## orthorhombic cobalt diselenide (CoSe$_2$) (Pnma)
a Pourbaix diagram (r2SCAN, with tabulated energies of ions and oxides) results
maximum fraction of atoms other than O and H dissolved or released as gas at pH 0 between −0.2 and 0.2 V: 100 %
volume of O-bearing solid corrosion products normalised to the parent volume where the parent is least stable in the −0.2 to 0.2 V window at pH 0: 0.00
highest energy above the Pourbaix hull at pH 0 for potentials from −0.2 to 0.2 V: 0.25 eV per atom